Simulation summary

Formula  Symmetry  Theory  Remark  Result  lab value
tetragonal MnCsSb  P4/nmm, tetragonal  DFT-r2SCAN  -  largest atomic moment 4.31 μB; magnetisation 0.00 T; lead of parallel spins over the best other order -224 meV per magnetic atom  ordered moment 4.31 μB (powder, for Mn, 10 K, neutron diffraction)
monoclinic FeTlCl4  Cm, monoclinic  r2SCAN+U+rVV10  -  largest atomic moment 3.96 μB; magnetisation 0.00 T; lead of parallel spins over the best other order -135 meV per magnetic atom  -
tetragonal FeSr2O3Cl  P4/nmm, tetragonal  r2SCAN+U  -  largest atomic moment 3.77 μB; magnetisation 0.00 T; lead of parallel spins over the best other order -187 meV per magnetic atom  ordered moment 3.929 μB (for Fe, 4 K, neutron powder diffraction)
rhombohedral CoZnSr3O6  R-3c, rhombohedral  DFT-r2SCAN  the magnetic order is undecided  largest atomic moment 0.84 μB; magnetisation 0.08 T  -
tetragonal Mo2PbO6  P4/mmm, tetragonal  DFT-r2SCAN  -  largest atomic moment 0.06 μB; magnetisation 0.02 T; size of the spin polarisation at Fermi level 11 %  -
rhombohedral MnCuO3  R3c, rhombohedral  DFT-r2SCAN  -  largest atomic moment 2.75 μB; magnetisation 0.49 T; size of the spin polarisation at Fermi level 100 %; lead of parallel spins over the best other order 23 meV per magnetic atom  -
trigonal SnVTi  P-3m1, trigonal  DFT-r2SCAN  -  largest atomic moment 2.22 μB; magnetisation 0.00 T; size of the spin polarisation at Fermi level 0.0 %  -
tetragonal PtCo2S3  P-4m2, tetragonal  r2SCAN+rVV10  -  largest atomic moment 2.12 μB; magnetisation 0.00 T; lead of parallel spins over the best other order -179 meV per magnetic atom  -
SrCoGe  Pnma  DFT-r2SCAN  -  largest atomic moment 1.71 μB; magnetisation 0.00 T; lead of parallel spins over the best other order -50 meV per magnetic atom  -
orthorhombic NaFe2P2O8  Pmma, orthorhombic  r2SCAN+U  -  largest atomic moment 3.77 μB; magnetisation 0.00 T; size of the spin polarisation at Fermi level 0.0 %; lead of parallel spins over the best other order -9 meV per magnetic atom  -
triclinic Fe2F5  P-1, triclinic  r2SCAN+U  -  largest atomic moment 3.99 μB; magnetisation 0.14 T; lead of parallel spins over the best other order -58 meV per magnetic atom  -
cubic Ga2Co3Fe3  Im-3m, cubic  DFT-PBE  -  largest atomic moment 2.40 μB; magnetisation 1.37 T; size of the spin polarisation at Fermi level 83 %; lead of parallel spins over the best other order 89 meV per magnetic atom  -
orthorhombic RhK2O2  Immm, orthorhombic  DFT-r2SCAN  the magnetic order is undecided  largest atomic moment 0.56 μB; magnetisation 0.14 T; size of the spin polarisation at Fermi level 100 %; lead of parallel spins over the best other order 1 meV per magnetic atom  -
hexagonal Os2LiRbO6  P6_3/mmc, hexagonal  DFT-r2SCAN  -  largest atomic moment 0.82 μB; magnetisation 0.00 T; lead of parallel spins over the best other order -103 meV per magnetic atom  -
Mn3Zn  Cmcm  DFT-r2SCAN  -  largest atomic moment 3.80 μB; magnetisation 0.76 T; size of the spin polarisation at Fermi level 4 %; lead of parallel spins over the best other order -132 meV per magnetic atom  -
Na3FeF6  R-3  r2SCAN+U  -  largest atomic moment 4.10 μB; magnetisation 0.00 T; lead of parallel spins over the best other order -1 meV per magnetic atom  -
rhombohedral RuFeBa2O6  R-3m, rhombohedral  DFT-r2SCAN  -  largest atomic moment 3.82 μB; magnetisation 0.00 T  -
rhombohedral FeCa4O5  R-3m, rhombohedral  r2SCAN+U  the magnetic order is undecided  largest atomic moment 3.54 μB; magnetisation 0.00 T  -
tetragonal PbPd2Ti2  P4/mbm, tetragonal  DFT-r2SCAN  -  largest atomic moment 0.39 μB; magnetisation 0.00 T; size of the spin polarisation at Fermi level 0.0 %; lead of parallel spins over the best other order -5 meV per magnetic atom  -
trigonal Mn2NaAsSe  P3m1, trigonal  DFT-r2SCAN  -  largest atomic moment 4.12 μB; magnetisation 0.00 T; lead of parallel spins over the best other order -288 meV per magnetic atom  -
tetragonal copper manganite (CuMn2O4)  I4_1/amd, tetragonal  r2SCAN+U  -  largest atomic moment 3.33 μB; magnetisation 1.10 T; size of the spin polarisation at Fermi level 100 %; lead of parallel spins over the best other order 63 meV per magnetic atom  -
hexagonal BeFe  P6_3/mmc, hexagonal  DFT-PBE  -  largest atomic moment 2.00 μB; magnetisation 0.99 T; size of the spin polarisation at Fermi level 1 %; lead of parallel spins over the best other order 13 meV per magnetic atom  -
trigonal VCrLiF6  P-31c, trigonal  DFT-PBE  -  largest atomic moment 2.82 μB; magnetisation 0.70 T; lead of parallel spins over the best other order 33 meV per magnetic atom  -
trigonal MnLiNaTe2  P3m1, trigonal  DFT-r2SCAN  -  largest atomic moment 4.36 μB; magnetisation 0.00 T; lead of parallel spins over the best other order -51 meV per magnetic atom  -
tetragonal NiMnBaP2  P4/nmm, tetragonal  DFT-r2SCAN  -  largest atomic moment 3.65 μB; magnetisation 0.00 T; size of the spin polarisation at Fermi level 0.0 %; lead of parallel spins over the best other order -513 meV per magnetic atom  -
hexagonal TiCe3Sb5  P6_3/mcm, hexagonal  DFT-r2SCAN  the magnetic order is undecided  largest atomic moment 0.97 μB; magnetisation 0.14 T; size of the spin polarisation at Fermi level 42 %; lead of parallel spins over the best other order 1 meV per magnetic atom  ordered moment 2.15 μB (for Ce, 1.5 K, neutron powder diffraction)
orthorhombic MnKO2  Pmmn, orthorhombic  r2SCAN+U+rVV10  -  largest atomic moment 3.31 μB; magnetisation 0.00 T; lead of parallel spins over the best other order -57 meV per magnetic atom  -
Tl2RuCl6  I4/mmm  r2SCAN+rVV10  -  largest atomic moment 1.28 μB; magnetisation 0.00 T  -
orthorhombic EuNaAsS4  Ama2, orthorhombic  DFT-r2SCAN  -  largest atomic moment 6.77 μB; magnetisation 0.00 T; lead of parallel spins over the best other order -5 meV per magnetic atom  -
pyrochlore Ni2Hg2OF6  -  r2SCAN+U+rVV10  -  largest atomic moment 1.74 μB; magnetisation 0.00 T; lead of parallel spins over the best other order -15 meV per magnetic atom  -
rhombohedral Tl2MnSe2O6  R-3m, rhombohedral  DFT-r2SCAN  -  largest atomic moment 4.26 μB; magnetisation 0.00 T; lead of parallel spins over the best other order -9 meV per magnetic atom  -
GdOsB4  Pbam  DFT-r2SCAN  the magnetic order is undecided  largest atomic moment 6.93 μB; magnetisation 0.00 T; size of the spin polarisation at Fermi level 0.0 %; lead of parallel spins over the best other order -3 meV per magnetic atom  -